Task: estimate the DFT-PBEsol result for Ta2O5 (space group Pbam) (+1.2% shear strain between [100] and [010]).
Answer: electron effective mass 0.69 m_0

Q: What does DFT-PBE give for tetragonal Hf2ZrCr2N5 (space group I4/mmm)?
A: The average volume per atom is 10.9 Å^3/atom.

Q: What does EAM (force field) give for cubic WAl2 (space group Fm-3m)?
A: The average volume per atom is 22.0 Å^3/atom.

Task: estimate the MACE-MPA-0 (machine-learned potential) result for Co2HgCd (space group Fm-3m) (remark: not the ground state).
Answer: K0 110 GPa

Q: What does EAM (force field) give for tetragonal Ti6AgAu (space group P4/mmm) (33% unlike-species pairs, P4/mmm ordering)?
A: The total-energy difference E − E(ordered Fm-3m) is 1.187 meV per atom.

Task: estimate the PBE+D3(BJ) result for 4H-SnS2 (space group P63mc).
Answer: mass density 4.498 g/cm^3, mean distance to the closest neighbouring atom 2.579 angstrom, length of lattice vector a 3.663 angstrom, lattice parameter c 11.62 angstrom and smallest separation between any tin atom and another atom 2.579 angstrom
In the lab, it shows a = 3.647, c = 11.811 Å (4-layer polytype). In the lab, SnS2 (P-3m1) shows a density of 4.49 g/cm³.

Task: estimate the DFT-PBEsol result for fcc Al (uniaxial strain ∥ [111]: +1%).
Answer: D(E) averaged from about 0.2 eV below to about 0.2 eV above EF 0.393 states/eV per atom, Fermi-surface average of vF 15.02 10⁵ m/s, energy relative to the unstrained structure 0.085 meV per atom and σ (uniaxial, tension positive) 0.730 GPa

Task: estimate the DFT (r2SCAN) result for cubic LiRh2Sn (space group Fm-3m) (remark: doubtful: it includes the strain energy of another functional's geometry).
Answer: heat of formation -0.58 eV atom⁻¹

Task: estimate the DFT-PBEsol result for InGaN2 (space group Cm) (-1.5% uniaxial strain along [010], other dimensions held).
Answer: mean distance to the closest neighbouring atom 1.994 angstrom, smallest first-neighbour distance of nitrogen 1.911 angstrom and distance from nitrogen to the furthest atom in its first coordination sphere 2.167 angstrom

Q: What does PET-OMAD-S (machine-learned potential) give for TaSiC2 (space group P3m1) (+0.75% shear strain between [11-20] and [1-100])?
A: The energy relative to the unstrained structure is 0.297 meV per atom and the tangential stress is 0.961 GPa.

Q: What does DFT (r2SCAN) give for tetragonal Ge2HfTiO6 (space group I4mm)?
A: The average volume per atom is 13.2 Å^3/atom.

Task: estimate the DFT-PBEsol result for FeSi-type CoSi (remark: without LO-TO splitting).
Answer: highest phonon wavenumber at q = 0 (without LO–TO splitting) 441 cm-1
Measurements on CoSi (P213) find a highest zone-centre phonon of 423.4 cm⁻¹ (B20 cubic, single crystal, 40 K, inelastic neutron scattering).